Crystal & Space group & System & Theory & Remark & Result & lab value \\
\hline
HfSiTe & - & two-dimensional (2D) nanosheet, biaxial in-plane strain ε = +2% & SevenNet-0 (machine-learned potential) & - & E_strained − E_unstrained 7.231 meV atom⁻¹; mean in-plane stress (σ_xx + σ_yy)/2 (negative in compression) 2.554 N/m & - \\
stannite-type Cu₂CdSiTe₄ & - & - & r2SCAN & - & softest optical mode frequency at q = 0 (negative if unstable) 45.22 cm^-1 & - \\
Sr2RhO4 & I4/mmm & - & r2SCAN & - & net magnetic moment μ 0.16 μB/atom & - \\
PdSn₄ & Ccce & - & r2SCAN & doubtful & electronic DOS in a window of about ±0.2 eV centered on the Fermi energy 0.378 states/eV per atom & - \\
orthorhombic GeSe & - & -2% (100) biaxial strain & rVV10 & - & distance from Ge to its farthest first-shell neighbor 2.624 Å; ε_zz (z normal to the (100) plane) 0.917 % & - \\
ordered MoSSe₀.₅Te₀.₅ & P3m1 & - & PET-MAD-S 1.6+D3(BJ) (machine-learned potential) & - & softest optical mode frequency at q = 0 (negative if unstable) 28.40 cm^-1 & - \\
Na₃NbS₄ & P4̄3m & - & SevenNet-l3i5 (machine-learned potential) & - & formation energy -1.07 eV per atom & - \\
Cs₂Co₂As₂O₇ & Cm & - & PBE+U & - & maximum atom-resolved spin moment 2.930 μB & - \\
ordered Mg₀.₅Zn₀.₅O & R3̄m & uniaxial strain ε = -2.25% along [0001] & r2SCAN & - & average volume per atom 9.4 Å³/atom & - \\
cubic spinel Ge₃N₄ & - & - & r2SCAN & doubtful: it includes the strain energy of another functional's geometry & ΔE (vs. P63/m phase) 99.92 meV atom⁻¹ & - \\
Cd₂In₂O₅ & P3̄m1 & at 4 GPa & PBE0@PBE & - & calculated minimum vertical band gap 2.440 eV & - \\
Ta₄NbMoC₂N₄ & P3m1 & - & MACE-MPA-0 (machine-learned potential) & - & formation energy -0.70 eV per atom & - \\
ordered Hf₀.₂₅Zr₀.₇₅O₂ & Pmm2 & - & LDA & - & average volume per atom 10.7 Å³/atom & - \\
HfGe3O8 & P-42m & - & GW (G0W0@PBE) & - & calculated E_g 3.28 eV & - \\
ordered Mg₀.₇₅Cd₀.₂₅F₂ & Cmmm & uniaxial strain ε = +3% along [100] & vdW-DF & doubtful & hole effective mass (harmonic mean over directions) 1.676 m_0 & - \\
W₄VN₅ & I4/m & - & PBEsol & - & electronic DOS in a window of about ±0.2 eV centered on the Fermi energy 0.542 states/eV per atom; spin polarization around the Fermi energy 55.05 %; maximum atom-resolved spin moment 1.744 μB & - \\
orthorhombic tridymite (SiO2) & C2221 & -1% uniaxial strain along [100] & PBE & doubtful & hole effective mass (harmonic mean over directions) 2.475 m_0 & - \\
rock-salt PbSe & Fm-3m & +2% biaxial strain in the (001) plane & revTPSS & without LO-TO splitting & maximum zone-center phonon frequency (no LO-TO splitting) 61 cm^-1 & unstrained PbSe (NaCl type, Fm-3m): zone-centre TO phonon 44 cm⁻¹ (77 K) \\
Bi₂Sb & C2/m & uniaxial strain ε = +2% along [001] & MACE-MPA-0 (machine-learned potential) & - & E_strained − E_unstrained 0.305 meV atom⁻¹; uniaxial normal stress (compression negative) 0.132 GPa & - \\
NaP₂BiSe₆ & P2₁ & +1% (001) biaxial strain & PBE & - & hole effective mass (harmonic mean over directions) 1.276 m_0; E_strained − E_unstrained 0.476 meV atom⁻¹; direction-averaged in-plane stress σ_ip (positive for tension) 0.321 GPa & - \\
AuPbO2 & P63/mmc & +1.6% uniaxial strain along [0001], other dimensions held & PBE & - & mean nearest-neighbour (NN) spacing 2.119 Å; smallest first-neighbour distance of oxygen 2.006 Å; distance from O to its farthest first-shell neighbor 2.006 Å & - \\
Ta6Co7 & R-3m & - & EAM (force field) & - & compression modulus 170 GPa & - \\
CuCo₂Ge₂ & Pmma & +1.6% (100) biaxial strain & PBE & - & distance from Ge to its farthest first-shell neighbor 2.681 Å; ε_zz (z normal to the (100) plane) -1.024 % & - \\
MnP-type FeAs & Pnma & -1.6% biaxial strain in the (001) plane & PBEsol & doubtful & electronic DOS in a window of about ±0.2 eV centered on the Fermi energy 0.314 states/eV per atom; E_strained − E_unstrained 6.717 meV atom⁻¹ & - \\
rhombohedral Sb & R-3m & -2.25% uniaxial strain along [1-100] & PBE & without LO-TO splitting & maximum zone-center phonon frequency (no LO-TO splitting) 148 cm^-1 & unstrained Sb (R-3m): highest zone-centre phonon 155.8 cm⁻¹ (single crystal, 7 K, femtosecond pump-probe reflectivity) \\
MoN & P6₃mc & - & vdW-DF & - & softest optical mode frequency at q = 0 (negative if unstable) 88.09 cm^-1 & - \\
CoNiGeSi & P4mm & - & LDA & - & average electron speed at the Fermi level 3.581 10⁵ m/s & - \\
Cu₆SnPb & Pmm2 & - & PET-MAD-S 1.6 (machine-learned potential) & - & formation energy 0.10 eV per atom & - \\
Li₂BiNbO₆ & Amm2 & uniaxial strain ε = +3% along [010] & B3LYP & - & calculated E_g 2.15 eV & - \\
ordered MgS₀.₂₅Se₀.₂₅Te₀.₅ & Aem2 & - & PET-OMAD-S (machine-learned potential) & - & formation energy -1.06 eV per atom & - \\
NaBiS₂ & I4₁/amd & - & PBEsol & - & average volume per atom 22.9 Å³/atom & - \\
OsFe₃B₄ & Pm & - & PET-OMat-S (machine-learned potential) & - & formation energy -0.24 eV per atom & - \\